Calculated properties

At the GAM level, TaNb3Co4Si4 (space group P-43m, no. 215) shows a hole conductivity effective mass (directional harmonic mean) of 0.600 mₑ, a Voigt–Reuss–Hill shear modulus of 123.7 GPa, a VRH Young's modulus of 310.7 GPa, a highest zone-center phonon frequency of the computed cell of 389.8 cm-1, an E_mix (ref. NbCoSi and TaCoSi, both F-43m) of -0.210 meV per atom and a Poisson's ratio ν_H in the Hill approximation of 0.256.
According to DFT-HSE06, CaLaPdZn2 (space group Imm2, no. 44) (+1.2% isotropic strain within the (100) plane) has a theoretical band gap of 0.00 eV.
At the DFT-PBEsol level, K6OSI2 (space group Fm-3m) shows a hole conductivity effective mass (directional harmonic mean) of 1.127 mₑ, a Voigt–Reuss–Hill shear modulus of 9.09 GPa, a VRH Young's modulus of 23.16 GPa, a single-crystal elastic constant C11 of 39.65 GPa and a single-crystal elastic constant C12 of 5.81 GPa.
At the optB88-vdW level, CuRh3 (space group I4/mmm) (on the lattice of IrRh3) shows a theoretical band gap of 0.00 eV.
According to r²SCAN+rVV10, SrCaS2O8 (space group P-3m1, no. 164) has a m_e* of 0.69 mₑ.
At the PET-MAD-S 1.6+D3(BJ) (machine-learned potential) level, Ga2AlN3 (space group P3m1, no. 156) ([0001] axis strained uniaxially by +1%) shows a strain energy of 1.317 meV per atom and an applied uniaxial stress (σ > 0 for tension) of 3.916 GPa.
According to DFT-r2SCAN, ordered Cs0.5Li0.5I (space group P4/nmm, no. 129) (+3% [001] uniaxial strain, lateral dimensions fixed) has a strain energy of 2.571 meV per atom and an applied uniaxial stress (σ > 0 for tension) of 0.615 GPa.
At the r²SCAN+rVV10 level, Li2Sn2BrCl5 (space group P1, no. 1) shows a theoretical band gap of 3.66 eV.
At the DFT-PBEsol level, IrNiCu2 (space group P4mm, no. 99) shows a directionally averaged resistivity–mean free path product of 7.534 10⁻¹⁶ Ω m², a basal-plane resistivity scaling figure of merit (ρ_0λ) of 6.109 10⁻¹⁶ Ω m², a (ρλ)_c of 14.13 10⁻¹⁶ Ω m², a Poisson's ratio ν_H in the Hill approximation of 0.323, a longitudinal wave speed c_L in a polycrystal of 5.085 km/s and a transverse sound velocity v_t of the polycrystalline aggregate of 2.602 km/s.
According to DFT-r2SCAN, WGe5C6 (space group C222, no. 21) (using the WSi5C6 cell parameters) has a min. optical phonon freq. at Γ (imag. as negative) of 131.2 cm-1.
At the DFT (LDA) level, Pb3Se4 (space group Pbam, no. 55) shows a V/N of 27.1 Å³ per atom.
At the DFT-PBEsol level, Ge2O (space group P-3m1, no. 164) (remark: doubtful: it relaxed to a cell whose proportions differ from the given one's by over 8%) shows a V/N of 14.1 Å³ per atom.
At the OFR2 level, InCu3O2 (space group R-3m) (at 10 GPa) shows a theoretical band gap of 0.00 eV.
According to DFT-r2SCAN, ordered VMo0.25W0.75 (space group Fmmm, no. 69) has a V/N of 14.6 Å³ per atom.
According to PBEsol+SOC, Ba2SrRuO6 (space group I4/m) (-1.5% biaxial strain in the (001) plane) (remark: not the ground state) has an electronic density of states near the Fermi level (within about 0.2 eV) of 0.498 states/eV per atom, a largest on-site spin moment of 1.214 μB and a magnitude of the largest atomic orbital magnetic moment of 0.052 μB.
According to PET-OMat-S (machine-learned potential), Zr6GaZn (space group P-6m2, no. 187) has a Voigt–Reuss–Hill shear modulus of 39.99 GPa, a VRH Young's modulus of 105.3 GPa, a single-crystal elastic constant C11 of 142.2 GPa, a single-crystal elastic constant C12 of 81.82 GPa, a single-crystal elastic constant C13 of 64.66 GPa and a single-crystal elastic constant C33 of 152.0 GPa.
According to DFT-HSE06, Nb3C2P (space group P63/mmc, no. 194) (remark: without LO-TO splitting) has a top zone-centre optical mode of 661 cm-1.
According to DFT-r2SCAN, Ga2AlSb3 (space group I-4m2) (+2.4% uniaxial strain along [100]) has a strain energy of 4.307 meV per atom and an applied uniaxial stress (σ > 0 for tension) of 1.978 GPa.
According to HISS+SOC, Ga6AlAsSb6 (space group Imm2) (+0.5% uniaxial strain along [100]) has a theoretical minimum direct energy gap of 1.173 eV, a strain energy of 0.223 meV per atom and an applied uniaxial stress (σ > 0 for tension) of 0.518 GPa.
According to DFT-PBEsol, Ca4SeSF4 (space group C2/m) has a bulk elastic modulus of 68 GPa.
According to LDA (VWN), 1T-chromium ditelluride (space group P-3m1, no. 164) has an electronic density of states near the Fermi level (within about 0.2 eV) of 0.577 states/eV per atom, a ⟨v_F⟩ of 4.649 10⁵ m/s, a spin polarisation in the vicinity of the Fermi level of 50.04 % and a largest on-site spin moment of 2.708 μB.
According to DFT-r2SCAN, CsK3H4O4 (space group P1, no. 1) has a transverse sound velocity v_t of the polycrystalline aggregate of 1.953 km/s and a Debye temperature from elastic wave velocities of 262.4 K.
At the DFT-r2SCAN level, CuAu-type InMg shows a formation enthalpy of -0.13 eV/atom.
At the PBEsol+D3(BJ) level, LaAgIn5 (space group P4/mmm, no. 123) shows an electronic density of states near the Fermi level (within about 0.4 eV) of 0.413 states/eV per atom.
According to PET-OMAD-S (machine-learned potential), LaCuHfS4 (space group Imma, no. 74) has a min. optical phonon freq. at Γ (imag. as negative) of -33.43 cm-1.
According to SG4, LuCuSnS3 (space group P21/m, no. 11) has a V/N of 19.6 Å³ per atom.
Experiment gives BaTi2O5 (C2) a volume of 12.70 Å³/atom (293 K, diffraction). According to BEEF-vdW, BaTi2O5 (space group Pmmn) has a V/N of 15.7 Å³ per atom.
According to DFT-r2SCAN, IrPTe (space group Pca21) has a V/N of 18.7 Å³ per atom.
Measurements on unstrained TaNO (P21/c) find a band gap of 2.5 eV. At the DFT-r2SCAN level, β-TaNO (+2% isotropic strain within the (001) plane) shows a theoretical band gap of 2.26 eV.
According to optB86b-vdW, ordered Ba0.5Sr0.5F (space group R-3m, no. 166) has an electronic density of states near the Fermi level (within about 0.2 eV) of 0.288 states/eV per atom and a ⟨v_F⟩ of 2.555 10⁵ m/s.
At the DFT-r2SCAN level, Sc2InAlN4 (space group R3m) shows a formation enthalpy of -1.38 eV/atom.
In the lab, InAs (F-43m) shows a volume of 27.79 Å³/atom (diffraction). According to PET-MAD-S 1.6+D3(BJ) (machine-learned potential), wurtzite indium monoarsenide (space group P63mc, no. 186) has a V/N of 28.0 Å³ per atom.